First-principles data

According to r²SCAN+rVV10, BiMg3As2P (Cm, #8) has a net spin moment of 0.0 μB per atom.
At the r2SCAN level, K10LaSi3O15N (R3, #146) shows a net spin moment of 0.0 μB per atom.
According to r²SCAN+rVV10, SnBiYO6 (Pna2_1, #33) has a formation enthalpy of -2.2 eV per atom.
According to r2SCAN, TiCrSi2 (Pmn21) has a formation enthalpy of -0.4 eV per atom.
At the r2SCAN level, Cr6Ru (Fmmm) shows a mass per unit volume of 7.41 g/cm3, a formation energy ΔE_cp relative to the most competing phases of 82 meV per atom, a cohesive energy (E_coh) of 3.81 eV per atom and a density of states at the Fermi energy of 0.40 per eV per atom.
At the r²SCAN+rVV10 level, NiZn3Te5 (P1, #1) shows a net spin moment of 0.0 μB per atom.
According to r²SCAN+rVV10, ZnGaSnSb3 (Cm) has a net spin moment of 0.0 μB per atom.
At the r2SCAN level, Nb4Ru3Ba7O21 (R3, #146) shows a formation enthalpy of -2.8 eV per atom.
At the r²SCAN+U level, nickel rhodite (NiRh2O4) (I4_1md, #109) shows a maximum atomic magnetic moment μ_max of 1.63 μ_B, a μ_0M of 0.00 T and a FM stabilisation energy against the most favourable competing order of -1 meV per magnetic atom.
According to r²SCAN+rVV10, Mn3ZrS5 (C2/m) has a maximum atomic magnetic moment μ_max of 4.26 μ_B, a μ_0M of 0.00 T and a FM stabilisation energy against the most favourable competing order of -86 meV per magnetic atom.
At the r²SCAN+rVV10 level, SnGeO (Ama2, #40) shows a formation enthalpy of -0.7 eV per atom.
At the r²SCAN+rVV10 level, the (100) surface of BeBrF (Pbcm) shows a surface energy γ of 0.1 J/m².
At the HSE06 level, IrCd3O6 (R-3, #148) shows a theoretical energy band gap of 1.6 eV.
At the G0W0@HSE06 level, Rb10MoAs14O2S2I2 (P1) (start: HSE06) shows a lowest direct HSE06+G0W0 bandgap of 2.23 eV and a G0W0 offset of the lowest direct gap above the band gap (HSE06 starting point) of 0.00 eV.
At the r2SCAN level, Re6WC3N (P6_3mc, #186) shows a formation enthalpy of -0.1 eV per atom.
At the r²SCAN+U level, Ti5LiK2O12 (P1, #1) shows a modulus of rigidity (G) of 26 GPa and an E-modulus of 69 GPa.
At the r2SCAN level, Ir5BaB3 (P-6m2, #187) shows a net spin moment of 0.0 μB per atom.
At the HSE06 level, chalcopyrite copper iron disulfide shows a theoretical energy band gap of 1.6 eV. As measured, it has a band gap of 0.53 eV (chalcopyrite).
According to r²SCAN+U, TlFeO4C (Pbcm, #57) has a maximum atomic magnetic moment μ_max of 3.66 μ_B, a μ_0M of 0.00 T and a FM stabilisation energy against the most favourable competing order of -228 meV per magnetic atom.
According to r²SCAN+rVV10, luzonite Cu3AsS4 has a V/N of 18 A^3/atom. As measured, Cu3AsS4 (Pmn21) has a volume of 18.37 Å³/atom (diffraction).
At the r2SCAN level, SrBi2SiO6 (P21/c) shows a theoretical minimum direct energy gap of 3.43 eV.
At the r2SCAN level, VBaSe4 (P2_1/c, #14) shows a formation enthalpy of -1.2 eV per atom.
According to r²SCAN+U, Ca(VO)2(PO4)2 (Fdd2) (remark: the magnetic order is undecided) has a net spin moment of 0.1 μB per atom.
At the a learned potential, quasi-harmonic to first order, on a structure that the potential relaxed and DFT didn't level, Cu3Au-type Ir3Zr shows an α_c (300 K, MLIP) of 6.6 10⁻⁶/K.